## 1T-RhTe2, -2.4% biaxial strain in the (0001) plane
DFT (PBE) results
volume: 25.6 Å³ per atom
expt.: unstrained RhTe2 (Pa-3): volume = 22.27 Å³/atom (diffraction)

## LiScF4 [R-3m, No. 166], at 5 GPa
DFT (PBEsol) results
calculated band gap: 5.94 eV

## HfWO4 [Pc, No. 7], -0.5% biaxial strain in the (001) plane
DFT (PBE) results
volume: 11.1 Å³ per atom

## BaZrO2 [R3m]
DFT (PBEsol) results
density of states within about 0.2 eV of the Fermi level: 0.283 states/eV per atom
mean Fermi velocity: 1.761 10⁵ m/s

## GeSi4 [Cm, No. 8], +1% biaxial strain in the (100) plane
Tersoff (force field) results
volume: 20.8 Å³ per atom

## Ti [P6/mmm]
GFN1-xTB (tight binding) results
remark: without LO-TO splitting
highest zone-center phonon frequency: 281 cm⁻¹

## SnSiO4 [F-43m]
DFT (PBE) results
volume: 22.8 Å³ per atom

## GaAlP2 [P3m1]
SevenNet-l3i5+D3(BJ) (machine-learned potential) results
lowest optical phonon at the zone centre (negative if imaginary): 95.92 cm⁻¹

## Mo2Ru3 [R-3m, No. 166], -2% biaxial strain in the (10-10) plane
DFT (PBE) results
strain normal to the (10-10) plane: 1.850 %

## AlGaO3 [Pnma, No. 62], on the lattice of ScGaO3
DFT (PBEsol) results
mean electron effective mass: 0.23 electron masses

## luzonite-type In3GaAs4 [P-43m]
r²SCAN+rVV10 results
bulk modulus: 63 GPa

## SnPO3 [C2/m, No. 12]
rev-vdW-DF2 results
volume: 16.6 Å³ per atom

## SiO2 [Pna2_1, No. 33]
WC results
formation energy: -2.78 eV per atom
expt.: SiO2 (α quartz, P3121): formation enthalpy = -911 kJ/mol (298.15 K)

## NaO3Cl [P2_1/m, No. 11]
DFT (PBEsol) results
bulk modulus: 25 GPa
expt.: NaO3Cl (P213): bulk modulus = 25.6 GPa (298 K, adiabatic)

## BiSb3Se2Te4 [Cm], +1.6% biaxial strain in the (001) plane, other dimensions held
HSE06@PBE results
remark: doubtful: the step to a band edge, which was taken from another method's bands, may not hold here
calculated smallest direct gap: 0.184 eV

## Sc3InAl2N6 [P3m1, No. 156]
PET-OMAD-S (machine-learned potential) results
shear modulus (Hill average): 140.2 GPa
Young's modulus (Hill average): 345.2 GPa
elastic constant C11: 421.1 GPa
elastic constant C12: 125.7 GPa
elastic constant C13: 93.49 GPa
elastic constant C33: 457.2 GPa

## Ru4HgPb [P-6m2]
SCAN results
remark: doubtful: it includes the strain energy of another functional's geometry
formation energy: 0.77 eV per atom

## LaHg2 [P6/mmm, No. 191], -3% biaxial strain in the (0001) plane
DFT-LDA results
volume: 24.2 Å³ per atom
expt.: unstrained LaHg2 (P6/mmm): volume = 25.83 Å³/atom (diffraction)

## LuYNi4Si4 [C2/m, No. 12]
DFT (PBEsol) results
lattice constant a: 10.18 Å
lattice constant b: 3.905 Å
lattice constant c: 7.810 Å
density: 7.077 g/cm³
mean distance to the nearest neighbour: 2.410 Å
β of the conventional cell: 112.5 °

## TaNb2VO10 [Pm]
TPSS results
remark: doubtful: it includes the strain energy of another functional's geometry
formation energy: -2.47 eV per atom

## Hg2GeSe4 [I-4, No. 82], +1.5% biaxial strain in the (100) plane
DFT-LDA results
calculated band gap: 0.26 eV
expt.: unstrained Hg2GeSe4 (I-4): band gap = 1.17 eV (powder, UV-vis diffuse reflectance)

## GeSe, sheet
DFT (PBEsol) results
remark: without LO-TO splitting
highest zone-center phonon frequency: 239 cm⁻¹

## PtSe [P4_2/m, No. 84]
SCAN results
remark: doubtful: it includes the strain energy of another functional's geometry
formation energy: -0.39 eV per atom

## GaNbS4 [P2/m, No. 10]
HSE03 results
remark: doubtful: the step to a band edge, which was taken from another method's bands, may not hold here
calculated band gap: 0.00 eV